compound; space group; system; method; remark; result; measured
Hf2 Nb1 S2 Te4; P3m1, trigonal; -; PBE+D3(BJ); -; "cell parameter a 3.683 Å; unit-cell parameter c 19.13 Å"; -
Ga1 Li1 Te2; R3m, rhombohedral; -; DFT (PBE); -; "cell parameter a 4.411 Å; unit-cell parameter c 21.82 Å"; -
trirutile Fe2TeO6; -; -; DFT (PBE); not the ground state; "cell parameter a 4.677 Å; unit-cell parameter c 8.962 Å"; a = 4.601, c = 9.081 Å (powder, diffraction)
C3 Hf4 N1; Pm-3m, cubic; yttrium replacing hafnium (next to 4 C and 2 N), 6.25% Y; r2SCAN meta-GGA; -; "cell parameter a 4.626 Å; ⟨dNN⟩ (dopant site, 6-fold coordination) 2.389 Å; per-atom volume change ΔV/V0 1.537 %"; -
ordered GeS0.5Se0.5; Pmn2_1, orthorhombic; chlorine replacing sulfur, 12.5% Cl; rev-vdW-DF2; -; "cell parameter a 3.793 Å; cell parameter along the b axis 10.95 Å; unit-cell parameter c 4.246 Å; ⟨dNN⟩ (dopant site, 3-fold coordination) 2.768 Å; per-atom volume change ΔV/V0 -0.643 %"; -
ordered In0.5Ga0.5S; R3m, rhombohedral; zinc replacing indium, 1 in 7; PBE+D3(BJ); -; "cell parameter a 3.728 Å; unit-cell parameter c 23.09 Å; ⟨dNN⟩ (dopant site, 4-fold coordination) 2.366 Å; per-atom volume change ΔV/V0 -2.293 %"; -
GaAlP2; Cm; -; r2SCAN meta-GGA; -; "cell parameter a 14.33 Å; cell parameter along the b axis 3.852 Å; unit-cell parameter c 9.204 Å"; -
Na2Cu2TeO6; C2/m; Ta substituting for Te, 1 in 4; DFT (PBEsol); -; "cell parameter a 5.794 Å; cell parameter along the b axis 8.611 Å; unit-cell parameter c 6.009 Å; ⟨dNN⟩ (dopant site, 6-fold coordination) 2.005 Å; per-atom volume change ΔV/V0 -0.131 %"; -